Ni14AlSi in P4/mmm, no. 123 by DFT (r2SCAN) => plasma frequency ωp 4.20 eV, root mean square (RMS) electron velocity on the Fermi surface 2.45 ×10⁵ m/s, ρ0 × λ 9.96 ×10⁻¹⁶ Ω m², ωp,min 3.78 eV, ħω_p (max) 4.40 eV, figure of merit ρλ along the optimal transport axis 9.24 ×10⁻¹⁶ Ω m²
Sr2CoN2 in I4/mmm, no. 139 by DFT (r2SCAN) => in-plane electron effective mass m*ab 4.1 m0, electron effective mass along c 34 m0
CuCoGaF6 in P-31c, no. 163 by r²SCAN+U => absolute value of the nuclear quadrupole coupling constant of cobalt 96.9 MHz, Co NQR frequency ν_NQR (highest line) 20.8 MHz, electric field gradient Vzz at Ga 1.98 ×10²¹ V/m², asymmetry parameter η of the Ga EFG tensor 0.00, absolute value of the nuclear quadrupole coupling constant of gallium 8.20 MHz, Ga NQR frequency ν_NQR (highest line) 4.10 MHz
Sc4S in R-3m, no. 166 by DFT (r2SCAN) => largest magnetic moment from the spin density integrated over an atomic sphere 0.54 μB
RhPSe in Pca21, no. 29 by DFT (r2SCAN) => hole effective mass along [100] 0.46 m0, hole effective mass along the b axis 0.57 m0, m*h,∥c 0.65 m0
Ti2Rh5Ge in Pbam, no. 55 by DFT (r2SCAN) => average Bader charge of Ti 1.56 e, average Bader charge of Rh -0.67 e, average Bader charge of Ge 0.25 e
LaCrSb3 in Pbcm by r²SCAN+rVV10 => DOS(EF) 0.43 per eV per atom
Sr2Zn4GeSi3 in P-4m2, no. 115 by DFT (r2SCAN) => shear elastic modulus 38.3 GPa, Young's modulus (Y) 97.3 GPa, Poisson's ratio σ 0.27, crystallographic density Dx 5.09 g cm⁻³, bulk modulus B 70.3 GPa, A^U 0.20
MgSb in Pbca, no. 61 by r²SCAN+rVV10 shifted to the HSE06 gap => RI at 589 nm (along a) 5.61, n (E ∥ b, λ = 589 nm) 4.47, refractive index nc at 589 nm 4.66
C16H21AlClN in P-1, no. 2 by r²SCAN+rVV10 => absolute value of the nuclear quadrupole coupling constant of aluminum 25.3 MHz, Al NQR frequency ν_NQR (highest line) 7.29 MHz, electric field gradient Vzz at Cl 9.02 ×10²¹ V/m², asymmetry parameter η of the Cl EFG tensor 0.18, absolute value of the nuclear quadrupole coupling constant of chlorine 17.8 MHz, Cl NQR frequency ν_NQR (highest line) 8.96 MHz
NiPd3Ge2 in Ibam, no. 72 by DFT (r2SCAN) => ΔEf -0.44 eV/atom
CoAuSb2 in P-3m1, no. 164 by DFT (r2SCAN) => plasma frequency ωp 5.34 eV, root mean square (RMS) electron velocity on the Fermi surface 6.59 ×10⁵ m/s, ρ0 × λ 12.0 ×10⁻¹⁶ Ω m², ωp,min 4.12 eV, ħω_p (max) 5.86 eV, figure of merit ρλ along the optimal transport axis 9.99 ×10⁻¹⁶ Ω m²
tetrachlorogermane (GeCl4) in P21/c, no. 14 by r²SCAN+rVV10 shifted to the HSE06 gap => long-wavelength refractive index 1.71, ion-clamped dielectric constant 2.94, index of refraction at 589 nm 1.74, optical anisotropy Δn in the long-wavelength limit 0.003, optical birefringence at 589 nm 0.004, constringence 42
Hg3UF6 in P-31m, no. 162 by r²SCAN+rVV10 => U–F nearest-neighbor distance 2.08 angstrom, closest Hg–Hg contact distance 2.92 angstrom
SrAg5 in P6/mmm, no. 191 by DFT (r2SCAN) => cell volume per atom 21.6 Å^3/atom [lab value: volume = 21.29 Å³/atom (diffraction)]
Ag2GaSnSe4 in I-4, no. 82 by r²SCAN+rVV10 => Ga–Se nearest-neighbor distance 2.42 angstrom, Ag–Se nearest-neighbor distance 2.62 angstrom, Sn–Se nearest-neighbor distance 2.72 angstrom